Calculated properties

We ran PBE on AlIn2GaO6 (space group R3) (on the lattice of ScIn2GaO6) and found that its calculated smallest valence-to-conduction band gap at the same k-point is 1.398 eV.
We ran HSE06@PBE on cubic GaSb (-0.8% [001] uniaxial strain) and found that its calculated smallest valence-to-conduction band gap at the same k-point is 0.944 eV. In the lab, unstrained GaSb (zinc blende, F-43m) shows a band gap of 0.81 eV (0 K, temperature-dependent photoluminescence).
We ran HSE06 on FeSi-type RuSi (space group P213) and found that its calculated smallest valence-to-conduction band gap at the same k-point is 0.955 eV. When it is measured, the band gap is 0.31 eV (activated resistivity).
When Na6PBi (space group P-6m2) ((0001) biaxial strain, ε = +0.75%) is calculated with PBEsol0, the calculated smallest valence-to-conduction band gap at the same k-point is 0.969 eV.
When LuTaO4 (space group P2/c) is calculated with PBE, the calculated smallest valence-to-conduction band gap at the same k-point is 4.434 eV.
We ran r2SCAN on LaYAl2O6 (space group P-3m1) and found that its calculated smallest valence-to-conduction band gap at the same k-point is 4.147 eV.
When In3GaP4 (indium gallium phosphide) (space group P-4m2) ((001) biaxial strain, ε = +0.8%) is calculated with HSE06@PBE, the calculated smallest valence-to-conduction band gap at the same k-point is 1.241 eV. Experimentally, In0.75Ga0.25P (P63mc) has a band gap of 1.6 eV (nanostructure, 10 K, photoluminescence assigned to band-to-band emission).
We ran B3LYP on SnGeSeTe (space group R3m) (remark: doubtful: the step to a band edge, which was taken from another method's bands, may not hold here) and found that its calculated smallest valence-to-conduction band gap at the same k-point is 0.929 eV.
We ran HSE06 on chalcopyrite AlCuSe2 (space group I-42d) and found that its calculated smallest valence-to-conduction band gap at the same k-point is 2.255 eV. In the lab, it shows a band gap of 2.67 eV (chalcopyrite, 298 K).
We ran PBE+SOC on a sheet of WSSe and found that its calculated smallest valence-to-conduction band gap at the same k-point is 1.560 eV.
When rhombohedral TiBaO3 (space group R3m) (external pressure of 10 GPa) is calculated with B3LYP, the calculated smallest valence-to-conduction band gap at the same k-point is 4.030 eV. Measurements on TiBaO3 (tetragonal, P4mm) at ambient pressure find a smallest direct gap of 3.05 eV (single crystal, 298 K, from k^2 extrapolation, optical absorption edge).
When chalcopyrite GaCuSe2 (external pressure of 4 GPa) is calculated with PBEsol+U, the calculated smallest valence-to-conduction band gap at the same k-point is 0.920 eV. Experiment gives GaCuSe2 (chalcopyrite, I-42d) at ambient pressure a band gap of 1.63 eV (298 K, one of two listed values).
When Mg3As2 (space group Pn-3m) (+2.4% biaxial strain in the (001) plane, other dimensions held) is calculated with PBE0, the calculated smallest valence-to-conduction band gap at the same k-point is 1.933 eV. When unstrained Mg3As2 (cubic, Ia-3) is measured, the band gap is 2.6 eV.
We ran PBE0@PBE on SnGeO3 (space group C2/m) (+0.75% biaxial strain in the (001) plane) and found that its calculated smallest valence-to-conduction band gap at the same k-point is 2.378 eV.
We ran mBJ on ZnSe2O5 (space group C2/c) (in the CdSe2O5 lattice) and found that its calculated smallest valence-to-conduction band gap at the same k-point is 4.325 eV.
We ran HSE06 on rhombohedral Al4C3 ((0001) biaxial strain, ε = +3%) and found that its calculated smallest valence-to-conduction band gap at the same k-point is 2.790 eV.
We ran r2SCAN on NaNbO3 (space group Pna21) (-1.5% biaxial strain in the (001) plane) and found that its calculated smallest valence-to-conduction band gap at the same k-point is 3.259 eV. When unstrained NaNbO3 (Pbcm) is measured, the smallest direct gap is 4.45 eV (295 K, spectroscopic ellipsometry).
When MgCdS2 (magnesium cadmium sulfide) (space group R-3m) (external pressure of 12 GPa) is calculated with GW (G₀W₀@PBE), the calculated smallest valence-to-conduction band gap at the same k-point is 2.799 eV.
We ran GW (G₀W₀@PBE) on SnGeSi2O8 (space group Pm) and found that its calculated smallest valence-to-conduction band gap at the same k-point is 4.049 eV.
We ran MS2 on Sc2GaAlO6 (scandium gallium aluminum oxide) (space group R3) and found that its calculated smallest valence-to-conduction band gap at the same k-point is 5.063 eV.
When ScIn3O6 (scandium indium oxide) (space group P-3m1) is calculated with PBEsol, the calculated smallest valence-to-conduction band gap at the same k-point is 1.381 eV.
We ran PBEsol on MgZnSc4Se8 (magnesium zinc scandium selenide) (space group F-43m) and found that its calculated smallest valence-to-conduction band gap at the same k-point is 0.422 eV.
We ran GW (G₀W₀@PBE) on T-YTaO4 (space group I41/a) and found that its calculated smallest valence-to-conduction band gap at the same k-point is 6.382 eV. Experimentally, YTaO4 (C2/c) has an optical gap of 5.0 eV (single crystal, absorption edge from Tauc plots of polarized transmittance).
When Li2TaNbO6 (lithium tantalum niobium oxide) (space group Fm-3m) is calculated with PBE0@PBE, the calculated smallest valence-to-conduction band gap at the same k-point is 4.511 eV.
When YScGaN3 (yttrium scandium gallium nitride) (space group P3m1) (in the YScInN3 lattice) is calculated with revPBE, the calculated smallest valence-to-conduction band gap at the same k-point is 1.917 eV.
When AlCu2InO4 (aluminum copper indium oxide) (space group P-3m1) is calculated with HSE06, the calculated smallest valence-to-conduction band gap at the same k-point is 3.380 eV.
We ran r2SCAN+D3(BJ) on CuPt-type GaInAs2 ((0001) biaxial strain, ε = +3%) and found that its calculated smallest valence-to-conduction band gap at the same k-point is 0.281 eV. As measured, Ga0.5In0.5As (alloy, F-43m) has a band gap of 0.72 eV (polycrystal, 300 K, direct, n = 5e16 to 2.5e18 cm-3, photoconductivity).
When Ga3PAs2 (space group P3m1) is calculated with LDA, the calculated smallest valence-to-conduction band gap at the same k-point is 0.794 eV.
When wurtzite GaP (space group P63mc) (-0.75% biaxial strain in the (0001) plane) is calculated with HSE06@PBE, the calculated smallest valence-to-conduction band gap at the same k-point is 2.173 eV. In the lab, GaP (P63mc) shows a band gap of 2.19 eV (nanostructure, film, 10 K, photoluminescence excitation).
We ran LDA on AlB3P4 (space group Amm2) and found that its calculated smallest valence-to-conduction band gap at the same k-point is 0.621 eV.
We ran HSE06 on Li2PbWO6 (space group P4/m) (on the lattice of Li2GeWO6) and found that its calculated smallest valence-to-conduction band gap at the same k-point is 2.432 eV.
We ran PBE on SnHfS2Se2 (space group P3m1) (under biaxial strain of +3% in the (0001) plane, other dimensions fixed) and found that its calculated smallest valence-to-conduction band gap at the same k-point is 1.364 eV.